| formula | symmetry | case | method | theoretical band gap [eV] | observed |
|---|---|---|---|---|---|
| Zn2AuGe | F-43m | - | PBEsol+D3(BJ) | 0.00 | - |
| L10 PtZn | #123 | pressure: 2.5 GPa | DFT (PBEsol) | 0.00 | - |
| cubic CsCdCl3 | Pm-3m | at 0.5 GPa | MS2 | 2.27 | CsCdCl3 (P63/mmc) at ambient pressure: optical gap = 4.75 eV (optical absorption) |
| MgO | #225 | (110)-plane biaxial strain: +2% | r2SCAN+rVV10 | 5.32 | unstrained MgO (Fm-3m): band gap = 7.8 eV (direct) |
| CdMgTe2 | R3m | - | HSE06@PBE | 2.10 | - |
| B4 ZnO | - | (0001)-plane biaxial strain: +1% | DFT (PBE) | 0.72 | unstrained ZnO (wurtzite, P63mc): band gap = 3.2 eV |
| AlB2-type YB2 | P6/mmm | -1.5% biaxial strain in the (10-10) plane | DFT (PBEsol) | 0.00 | unstrained YB2 (P6/mmm): band gap = 0 eV (metallic, no gap) |
| Ge2SiC | #115 | uniaxially strained by -3% along [001], zero transverse strain | DFT (PBE) | 0.00 | - |
| LiBO2 | I-42d | +0.75% biaxial strain in the (001) plane | HSE06@PBE | 9.23 | unstrained LiBO2 (P21/c): optical gap = 7.56 eV (vacuum-UV transmission cutoff) |
| tetragonal PbTiO3 | P4mm | -0.8% biaxial strain in the (001) plane | GW (G0W0@PBE) | 3.60 | - |
| rock-salt CaTe | #225 | - | PBE0@PBE | 2.99 | optical gap = 4.1 eV |
| Mg3Sb2 | P-3m1 | -1% uniaxial strain along [11-20] | GW (G0W0@PBE) | 0.57 | unstrained Mg3Sb2 (α, P-3m1): band gap = 0.82 eV (298 K) |